PBE gives L11 CuPt a lattice constant a of 2.736 angstrom, a c-axis lattice parameter of 12.96 angstrom, a D_calc of 15.34 g/cc, a mean NN distance of 2.676 angstrom and a d_min(Pt–any atom) of 2.676 angstrom. As measured, CuPt (R-3m) has a = 2.7, c = 12.9 Å (L1_1 (rhombohedral, ordered)). As measured, CuPt (rhombohedral mineral, R-3m) has a density of 15.63 g/cm³ (calculated from X-ray cell).

PBEsol gives niobium monophosphide (P-6m2) a lattice constant a of 3.290 angstrom, a c-axis lattice parameter of 3.320 angstrom, a D_calc of 6.608 g/cc and a mean NN distance of 2.523 angstrom. When NbP (β, I41md) is measured, the density is 6.48 g/cm³.

PBE predicts that GaAlAsSb (R3m) has a lattice constant a of 4.247 angstrom, a c-axis lattice parameter of 20.78 angstrom, a D_calc of 4.504 g/cc and a mean NN distance of 2.545 angstrom.

PBEsol gives HfTiN2 (P3m1) (-1% uniaxial strain along [1-100]) a lattice constant a of 3.073 angstrom, a c-axis lattice parameter of 15.05 angstrom, a D_calc of 10.24 g/cc, a mean NN distance of 2.157 angstrom, a minimum distance from N to its nearest neighbors of 2.115 angstrom and a distance from nitrogen to the furthest atom in its first coordination sphere of 2.230 angstrom.

PBEsol gives Fe3TlTe3 (P63/m) (+1% uniaxial strain along [0001]) a lattice constant a of 9.159 angstrom, a c-axis lattice parameter of 4.188 angstrom, a D_calc of 8.239 g/cc, a mean NN distance of 2.666 angstrom, a minimum distance from Tl to its nearest neighbors of 3.391 angstrom and a distance from thallium to the furthest atom in its first coordination sphere of 3.464 angstrom. Measurements on unstrained Fe3TlTe3 (P63/m) find a = 9.35, c = 4.223 Å (diffraction).

r2SCAN predicts that SnSi5C6 (Cm) has a lattice constant a of 11.76 angstrom, a lattice parameter b of 3.149 angstrom, a c-axis lattice parameter of 7.532 angstrom, a D_calc of 4.094 g/cc, a mean NN distance of 1.898 angstrom and a ∠(a, c) of the conventional cell of 105.6 degrees.

PBEsol predicts that Al2TaNbO8 (Cm) (+3% uniaxial strain along [100]) has a lattice constant a of 16.45 angstrom, a lattice parameter b of 3.570 angstrom, a c-axis lattice parameter of 4.912 angstrom, a D_calc of 5.246 g/cc, a mean NN distance of 1.848 angstrom and a minimum distance from O to its nearest neighbors of 1.776 angstrom.

r2SCAN gives Sn2GeSi7 (Imm2) a lattice constant a of 4.009 angstrom, a lattice parameter b of 4.014 angstrom, a c-axis lattice parameter of 28.54 angstrom, a D_calc of 3.664 g/cc and a mean NN distance of 2.428 angstrom.